Computed values

In₂S₂Te (No. 5) | HSE03 (remark: doubtful: the step to a band edge, which was taken from another method's bands, may not hold here) | calculated bandgap energy 0.00 eV
Fe₂PBr (No. 99), 2D slab, 2 layers | rev-vdW-DF2 | mean distance to the closest neighbouring atom 2.349 angstrom | vertical height h between the lowest and highest atoms 9.149 angstrom | average layer-to-layer distance 5.813 angstrom
(100) LuTiO₃Cl surface (No. 12), 14.3 Å film | PBE | ionization energy 6.50 eV
(001) MgPb surface (No. 51), 10.7 Å film | PBE (remark: doubtful: it includes the strain energy of another functional's geometry) | surface energy σ 0.34 J/m2
Li₂HfWO₆ (No. 146), Hf-site Nb, 1 in 4 | PW91 (remark: doubtful) | M_tot per cell 0.333 μB | largest atomic spin magnetic moment 0.068 μB
ordered Hf₀.₅Ti₀.₅O₂ (No. 12) | PBEsol | minimum interatomic distance 1.927 angstrom
β-Al2TiO5 (Cmcm) | SevenNet-0 (machine-learned potential) | compression modulus 179 GPa
ordered SrHf₀.₅Zr₀.₅O₃ (No. 127) | PBE (remark: doubtful: it includes the strain energy of another functional's geometry) | heat of formation -3.30 eV per atom
Ge₆Si (No. 2), Ge-site Bi (site 1 of 6), 1 in 24 | PBE (remark: doubtful) | ΔE_sub 1.08 eV
Ba3P4 (Fdd2), (010) surface, 9.2 Å film | PBE+D4 | E_vac − E_CBM 1.99 eV
(010) ordered Sr₀.₂₅Ca₀.₇₅O surface (No. 12), 3.4 Å film | PBEsol | calculated direct gap Eg,dir 2.286 eV
rutile GeO2 (P42/mnm), N substituting for O, 1 in 16 | optB88-vdW | calculated width of the largest electronic gap close to EF 0.696 eV | calculated E_gap (HOMO-LUMO) 0.696 eV [measured: undoped GeO2 (rutile, P42/mnm): band gap 4.68 eV (10 K, optical absorption)]
ordered HfSn₀.₅Si₀.₅O₄ (No. 119), neutral vacant Hf site (4-fold site), 24-atom cell | PBE | M_tot per cell 4 μB | largest atomic spin magnetic moment 0.441 μB
(101) CsMn₂P₂ surface (No. 139), 11.1 Å film | PBEsol | electronic DOS in a window of about ±0.2 eV centered on the Fermi energy 0.587 states/eV per atom | degree of spin polarisation around EF -48.88 % | largest atomic spin magnetic moment 2.984 μB
D03 TaW₃, neutral antisite W on the Ta sublattice, 32-atom cell, Ta-rich | PBEsol | ΔEf 0.38 eV
HfTe₅ (No. 63), 2D slab, 1 layer | PET-OMAD-S+D3(BJ) (machine-learned potential) | energy of cleavage 0.61 J/m2
Zr₂HfPbSi₂O₁₂ (No. 5) | LDA (remark: doubtful: it includes the strain energy of another functional's geometry) | energy of mixing ΔE_mix (reference states: ZrHfSiO₆ and ZrPbSiO₆, both in space group P2) -0.871 meV atom⁻¹
W₃ReS₆Se₂ (No. 8), 2D slab, 1 layer | WC | electronic DOS in a window of about ±0.2 eV centered on the Fermi energy 0.383 states/eV per atom
defect chalcopyrite ZnIn₂Se₄, neutral antisite In on the Zn sublattice, under -1% of biaxial strain in the (001) plane, 35-atom cell, from the pure elements | PBEsol (remark: doubtful) | ΔEf 1.00 eV
Ti₂PdZn (No. 123) | PBEsol | electronic DOS in a window of about ±0.2 eV centered on the Fermi energy 1.045 states/eV per atom | average Fermi velocity 2.718 10⁵ m/s
Na₂SeO₄ (No. 70), neutral native Se interstitial, 28-atom cell | PBEsol | maximum host-atom displacement 1.672 angstrom
(001) PtNi₂ surface (No. 71), 11.6 Å film | PBEsol | mean distance to the closest neighbouring atom 2.501 angstrom | distance between the top and bottom atomic planes of the slab 10.05 angstrom | minimum interatomic distance 2.484 angstrom
SnSi₂CGe₂ (No. 44) | PET-MAD-S 1.6 (machine-learned potential) | volume 19.0 Å3/atom
(001) TaW₆ surface (No. 12), 21.1 Å film | r2SCAN | calculated bandgap energy 0.00 eV